1T-HfS2 [#164] / CHGNet 0.3.0+D3(BJ) (machine-learned potential) / volume: 21.8 Å³ per atom
cesium silver chromium chloride (Cs2AgCrCl6) [#164] / PET-OMat-S (machine-learned potential) / volume: 31.3 Å³ per atom
ScFeS3 [Pm-3m] / SevenNet-0 (machine-learned potential) / volume: 16.3 Å³ per atom
SnPb3Si [R3m] / LDA / volume: 34.2 Å³ per atom
gold carbide (AuC6) [#191], pressurized to 9 GPa / r2SCAN+SOC / volume: 10.7 Å³ per atom
LiH2N [Fddd] / PBE+D3 / volume: 7.6 Å³ per atom; vs experiment: LiH2N (I-4): volume 8.15 Å³/atom (diffraction)
In2O3 [C2/m], -1% biaxial strain in the (100) plane / PET-OMAD-S+D3(BJ) (machine-learned potential) / volume: 12.9 Å³ per atom; vs experiment: unstrained In2O3 (R-3c): volume 12.61 Å³/atom (diffraction)
Li3Ag [Fm-3m], +1.6% biaxial strain in the (001) plane / PBEsol / volume: 16.2 Å³ per atom
AlAsO4 [#82] / MACE-MPA-0+D3(BJ) (machine-learned potential) / volume: 16.6 Å³ per atom; vs experiment: AlAsO4 (P3121): volume 13.66 Å³/atom (diffraction)
niobium zirconium carbide (NbZrC2) [#129] / SevenNet-l3i5 (machine-learned potential) / volume: 12.3 Å³ per atom
Hf-Ga compound Hf5Ga3 [#193], +1.2% equibiaxial strain in (0001) / PET-MAD-S 1.6 (machine-learned potential) / volume: 19.9 Å³ per atom; vs experiment: unstrained Hf5Ga3 (P63/mcm): volume 19.48 Å³/atom (diffraction)
Cd6S5Se [#8], +3% equibiaxial strain in (001) / Stillinger-Weber (force field) / volume: 26.3 Å³ per atom
BaSrTi2O6 [Imm2], +1.2% biaxial strain in the (010) plane / PBE / volume: 13.1 Å³ per atom
Mg4SeTe3 [#8], +1.5% equibiaxial strain in (001) / PBEsol / volume: 32.1 Å³ per atom
BaSrTiSnO6 [#216] / PET-MAD-S 1.6 (machine-learned potential) / volume: 13.1 Å³ per atom
aluminum vanadium phosphide (Al3V3P8) [#146] / PBEsol / volume: 21.1 Å³ per atom
MgZnTe2 [P3m1] / LDA / volume: 30.1 Å³ per atom
indium gallium oxide (InGa3O6) [#8], pressurized to 3 GPa / PBEsol / volume: 10.8 Å³ per atom
Pt2GeSi [P21/m], +1% biaxial strain in the (001) plane / AM05 / volume: 15.7 Å³ per atom
CdSnO2 [P4mm] / PBE+D3(BJ) / volume: 17.0 Å³ per atom
Mn2Ir4HgGe [R-3m], +1.5% biaxial strain in the (0001) plane / r2SCAN / volume: 15.0 Å³ per atom
TiWN [Cm] / LDA / volume: 11.7 Å³ per atom
H4CuO2Cl2 [#12] / PET-OMat-S (machine-learned potential) (remark: not the ground state) / volume: 13.6 Å³ per atom; vs experiment: H4CuO2Cl2 (Pmna): volume 12.34 Å³/atom (diffraction)
As4S3Te3 [C2/m], at 3 GPa / r2SCAN+D3(BJ) / volume: 23.1 Å³ per atom
CSi5 [#156] / GFN1-xTB (tight binding) / volume: 18.3 Å³ per atom
cubic PdSe2, -2.4% axial strain in the [001] direction / rev-vdW-DF2 / volume: 20.0 Å³ per atom; vs experiment: unstrained PdSe2 (Pbca): volume 21.20 Å³/atom (diffraction)
hcp Ag [#194], -1.2% equibiaxial strain in (10-10) / optB88-vdW / volume: 17.4 Å³ per atom; vs experiment: unstrained Ag (P63/mmc): volume 17.81 Å³/atom (diffraction)
SnSiO4 [#65], -1.5% equibiaxial strain in (001) / PET-MAD-S 1.6 (machine-learned potential) / volume: 9.7 Å³ per atom
GaB3N2P2 [#44], +1.6% equibiaxial strain in (010) / LDA / volume: 13.9 Å³ per atom
Sr2RuNbO6 [I4/m] / MACE-MPA-0 (machine-learned potential) / volume: 13.1 Å³ per atom
Li2In2Sn2Sb3As [#42] / PBE / volume: 29.9 Å³ per atom
sodium tin oxide (Na2Sn2O3) [#166] / SevenNet-0 (machine-learned potential) / volume: 18.6 Å³ per atom